In experiments on BaMn2P2 (I4/mmm), the ordered moment is 4.2 μB (ThCr2Si2-type tetragonal, powder, for Mn, neutron diffraction). Calculations on BaMn2P2 in I4/mmm with r2SCAN+rVV10 yield a max. atomic moment of 3.66 μ_B, a magnetization of 0.00 T and an energy change from FM to the most stable non-FM ordering of -529.9 meV per magnetic atom.
Calculations on Fe₆InAlH₂ in Fm-3m, #225 with r²SCAN yield a magnetization M of 1.51 μB per atom.
Calculations on OsGe₄P₄ in P1, #1 (compare: mixture) with RPBE yield a volume calculated with the RPBE functional of 18.98 A^3/atom and a RPBE enthalpy of formation ΔH_f at 0 K of -0.147 eV/atom.
With r2SCAN+rVV10, we obtain for Fe₂ReO₆ in P4₂/mnm, #136 a volume of 10.4 A^3/atom.
With r²SCAN, we obtain for Ba₂SnAs₂Se₆ in P-3, #147 a magnetization M of 0.00 μB per atom.
Calculations on SO2Cl2 in Fdd2 with HSE yield a calculated band-gap energy of 5.52 eV.
With r2SCAN+U+rVV10 fit to orders, Monte Carlo, we obtain for Cs₃Mo₂Cl₉ in P-3m1, #164 (transition: Néel) a Néel temperature from energy mapping of 52 K.
With r²SCAN, we obtain for ScRe3OsSi2 in P2/m a magnetization M of 0.00 μB per atom.
Calculations on NaPO₂F₂ in Pnma, #62 with PBE0 yield a magnetization M of 0.00 μB per atom.
With r2SCAN+rVV10, we obtain for K2Si2S5 in R3 a volume of 28.1 A^3/atom.
With r²SCAN, we obtain for La₃Os₂N₆ in I4/mmm, #139 a G of 103.5 GPa and a modulus of elasticity in tension of 266 GPa.
Calculations on scheelite strontium tungstate with an optimally tuned hybrid with spin-orbit coupling yield a calculated band-gap energy of 7.07 eV.
Calculations on Co2TiI7 in C2/m with r2SCAN+U+rVV10 yield a magnetization M of 0.00 μB per atom.
With HSE, we obtain for lithium hexafluorosilicate in P-31m, #162 a magnetization M of 0.00 μB per atom.
With r2SCAN+U, we obtain for CsCr₂F₆ in I4₁/amd, #141 a density of 4.04 g/cm3, an energy relative to competing phases of 9 meV/atom and a N(E_F) of 0.15 per eV per atom.
With r2SCAN+U, we obtain for Rb2FePdF6 in I4/mmm a volume of 15.2 A^3/atom.